Calculated properties

Within SevenNet-0 (machine-learned potential), CuAl2Se3Br (No. 8) (remark: without LO-TO splitting) is found to have a highest optical phonon frequency at Γ of 380 cm-1.

AuSCl (No. 2) was studied in rVV10 (remark: without LO-TO splitting), where its highest optical phonon frequency at Γ equals 406 cm-1.

Within HSE06+D3, ZrS2 (P63mc) (+2% uniaxial strain along [11-20]) (remark: without LO-TO splitting) is found to have a highest optical phonon frequency at Γ of 355 cm-1. Experiment gives unstrained ZrS2 (P-3m1) a highest zone-centre phonon of 335 cm⁻¹ (Raman at room temperature).

LaInCN2O2 (No. 156) was studied in r²SCAN (remark: without LO-TO splitting), where its highest optical phonon frequency at Γ equals 2102 cm-1.

Within MACE-MPA-0 (machine-learned potential), InAl3N2P2 (P3m1) (remark: without LO-TO splitting) is found to have a highest optical phonon frequency at Γ of 647 cm-1.

Within HSE, TiAgB (No. 63) (remark: without LO-TO splitting) is found to have a highest optical phonon frequency at Γ of 856 cm-1.

Sc4Sb3Se (No. 65) was studied in GGA-PBEsol (remark: without LO-TO splitting), where its highest optical phonon frequency at Γ equals 251 cm-1.

perovskite GdScO3 was studied in HISS (remark: without LO-TO splitting), where its highest optical phonon frequency at Γ equals 689 cm-1. As measured, GdScO3 (Pnma) has a highest zone-centre phonon of 669 cm⁻¹ (single crystal, polarized Raman scattering at room temperature).